ReMoS4 (R3m, No. 160) was studied in r²SCAN+D3(BJ), where its computed band gap equals 0.00 eV.

PbSi7C8 (P3m1, No. 156) (at 20 GPa) was studied in DFT (LDA), where its computed band gap equals 0.00 eV.

Within DFT (LDA), ordered Ge0.5Si0.5C (P-6m2, No. 187) (+1.5% biaxial strain in the (0001) plane, other dimensions held) is found to have a computed band gap of 1.24 eV.

Within DFT (LDA), NbMo3S7Se (P3m1) (at 2 GPa) is found to have a computed band gap of 0.00 eV.

Nb2TaAsP2 (Cm, No. 8) was studied in r²SCANh, where its computed band gap equals 0.00 eV.

Within DFT-PBE, Pd4WNb3Si4 (Pm, No. 6) is found to have a computed band gap of 0.00 eV.

GeO2 (I41/amd, No. 141) was studied in HSE06@PBE, where its computed band gap equals 3.72 eV. Measurements on GeO2 (rutile, P42/mnm) find a band gap of 4.68 eV (10 K, optical absorption).

Within DFT-HSE06, AlScCu2O4 (P-3m1, No. 164) is found to have a computed band gap of 3.28 eV.